Simulation summary

Calculations on rutile CrO2 with r²SCAN+D3 yield a Cr spin moment of 1.82 μB. Calculations on CsCl-type GdRh with vdW-DF2 yield a Gd spin moment of 6.95 μB and a Rh spin moment of 0.11 μB. Calculations on A15 Cr3Si with optB86b-vdW yield a ΔHf of -0.34 eV/atom. In the lab, it shows a formation enthalpy of -30 kcal/mol (298 K). Calculations on Sm2Mn3Sb4S12 (C2/m) with HSEsol (remark: in its own antiferromagnetic order; 4f moments left out) yield a net magnetic moment μ of 0.00 μB per atom. Calculations on 3C-AlN with vdW-DF3-opt2 yield a volume per atom of 10.6 Å3/atom. In experiments on AlN (P63mc), the volume is 10.43 Å³/atom (diffraction). With r²SCANh, we obtain for Ca3WO6 (P21/c) a lattice parameter a of 5.519 Å, a unit-cell parameter b of 5.802 Å, a unit-cell edge length c of 9.678 Å and a crystallographic angle β of 124.48 °. In the lab, it shows a = 5.54, b = 5.79 Å (powder XRD, on the paper's own axes). Calculations on Cs3Cu2I5 (Pnma) (on the r2SCAN+rVV10 structure) with DD-r²SCANH with spin-orbit coupling yield a computed bandgap energy of 4.94 eV. In the lab, it shows a band gap of 3.8 eV (single crystal). With HSE06 with spin-orbit coupling, we obtain for sulvanite Cu3NbSe4 (P-43m) (geometry optimized with r2SCAN) a computed bandgap energy of 2.16 eV. When Cu3NbSe4 (P-43m) is measured, the band gap is 2.13 eV (optical). With revPBE+D3, we obtain for NbCo3 (P63mc) a Nb spin moment of 0.22 μB and a Co spin moment of 1.40 μB. Calculations on Tl2BiP2S7 (C2/c) with r²SCAN0 yield a computed bandgap energy of 3.84 eV. Calculations on β-PbO2 with vdW-DF2 yield a ΔHf of -0.96 eV/atom. Measurements on it find a formation enthalpy of -277 kJ/mol (tetragonal). Calculations on CuSiO3·H2O (R-3) with optB88-vdW (remark: in its own antiferromagnetic order) yield a net magnetic moment μ of 0.00 μB per atom.